DFT (PBEsol) predicts that HfZrSi2 in Amm2 has a bulk resistivity at room temperature of 11.9 μΩ cm.

r2SCAN+D3(BJ) gives Br4I3Cl in Imm2 (remark: doubtful: it relaxed to a cell whose proportions differ from the given one's by over 8%) a hole effective mass (harmonic mean over directions) of 1.334 mₑ, a Hill shear modulus of 4.92 GPa, a modulus of elasticity (Hill average) of 12.72 GPa, a maximum phonon frequency at Γ (simulation cell) of 205.6 cm^-1, an energy of mixing ΔE_mix (reference states: BrCl and BrI, both in space group Cmcm) of -9.883 meV/atom and a Poisson's ratio from the Hill-averaged bulk and shear moduli of 0.292.

DFT (LDA) gives ScRh2Si2 in I4/mmm a DOS near EF (about ±0.2 eV) of 0.415 states/eV per atom.

SevenNet-0 (machine-learned potential) gives Ti2CGe in R3m a formation energy of -0.88 eV/atom.

DFT (PBEsol) predicts that BAl2PAs2 in Immm has a formation energy of 0.20 eV/atom.

In the lab, LaFe2P2 (I4/mmm) at ambient pressure shows a = 3.838, c = 11.006 Å (295 K). DFT (r2SCAN) predicts that LaFe2P2 in I4/mmm (external pressure of 6 GPa) has a length of lattice vector a of 3.764 Å, a unit cell dimension c of 10.68 Å, a calculated density of 6.862 g cm⁻³, a mean nearest-neighbour distance of 2.353 Å and a ⟨dNN⟩ (Fe site, 4-fold coordination) of 2.165 Å.

rVV10 predicts that SnPbSe2 in P63mc (remark: doubtful: it relaxed to a cell whose proportions differ from the given one's by over 8%; without LO-TO splitting) has a highest Γ-point phonon frequency of 185 cm^-1.

HSE06+BSE gives CsPb2F5 in I4/mmm (+0.8% strain applied along the [100] axis) a refractive index at 589 nm including excitonic effects of 2.020.

Measurements on CuInS2 (I-42d) find a volume of 21.22 Å³/atom (diffraction). DFT (LDA) predicts that CuInS2 in R3m has a mean atomic volume of 20.1 A^3/atom.

Experiment gives CdS (F-43m) a highest zone-centre phonon of 246 cm⁻¹ (film, 4.1 nm, 100 K, in situ resonant Raman). DFT (PBEsol) gives greenockite (CdS) (+2% strain applied along the [11-20] axis) (remark: without LO-TO splitting) a highest Γ-point phonon frequency of 294 cm^-1.

DFT (r2SCAN) predicts that Hf3Ru in Immm has a DOS near EF (about ±0.2 eV) of 0.776 states/eV per atom and an average Fermi velocity of 3.396 10⁵ m/s.

MACE-MPA-0 (machine-learned potential) predicts that Cu2YGaS4 in I-4 (fixed Cu2InGaS4 cell) has a lowest optical phonon frequency at Γ (imaginary shown as negative) of 47.94 cm^-1.

DFT (LDA) predicts that RhAl5 in P-62m has a mean atomic volume of 14.7 A^3/atom.

MACE-MPA-0 (machine-learned potential) gives PdNiF6 in R-3 ([0001], [11-20] shear strain component = +0.75%) (remark: without LO-TO splitting) a highest Γ-point phonon frequency of 542 cm^-1.

PET-MAD-S 1.6 (machine-learned potential) gives Au2CuSb2Sn in R3m (remark: without LO-TO splitting) a highest Γ-point phonon frequency of 163 cm^-1.

r2SCAN-L predicts that CaPd2PGe in I4mm has a DOS near EF (about ±0.2 eV) of 0.473 states/eV per atom.